Calculations on Ni<sub>3</sub>CuAl<sub>4</sub> (#229) with r²SCAN yield a shear modulus of 80 GPa and an elastic modulus of 207 GPa.

Calculations on LaRuSi<sub>3</sub> (#107) with LDA yield a shear modulus of 69 GPa and an elastic modulus of 175 GPa.

Calculations on Na<sub>3</sub>La<sub>8</sub>CuNb<sub>4</sub>O<sub>24</sub> (#2) with r²SCAN yield a shear modulus of 48 GPa and an elastic modulus of 127 GPa.

With r²SCAN, we obtain for Ba<sub>5</sub>Cr<sub>2</sub>O<sub>7</sub> (#71) a shear modulus of 45 GPa and an elastic modulus of 116 GPa.

Experimentally, Hf (P63/mmc) has a shear modulus of 55.8 GPa (single crystal, Hill average of measured single-crystal constants) and a Young's modulus of 141 GPa (97.0 wt% Hf, 2.8 wt% Zr). With r²SCAN, we obtain for hcp hafnium metal a shear modulus of 62 GPa and an elastic modulus of 157 GPa.

Calculations on LaI2Cl (P21/m) with r²SCAN+rVV10 yield a shear modulus of 16 GPa and an elastic modulus of 41 GPa.

With r²SCAN+U, we obtain for LiNd<sub>3</sub>CuHf(SO<sub>4</sub>)<sub>4</sub>(TeO<sub>3</sub>)<sub>4</sub> (#1) a shear modulus of 29 GPa and an elastic modulus of 74 GPa.

With r²SCAN+U, we obtain for NiIn3V4O16 (P-1) a shear modulus of 47 GPa and an elastic modulus of 119 GPa.

Calculations on Y<sub>2</sub>PdAu<sub>3</sub> (#99) with LDA yield a shear modulus of 45 GPa and an elastic modulus of 122 GPa.

With r²SCAN+rVV10, we obtain for NaHoGe<sub>2</sub>Te<sub>4</sub> (#55) a shear modulus of 19 GPa and an elastic modulus of 48 GPa.

With r²SCAN+rVV10, we obtain for AgCuSnTe<sub>3</sub> (#11) a shear modulus of 12 GPa and an elastic modulus of 33 GPa.

Calculations on Ba3PdAu2Al9 (P4/nmm) with r²SCAN yield a shear modulus of 35 GPa and an elastic modulus of 89 GPa.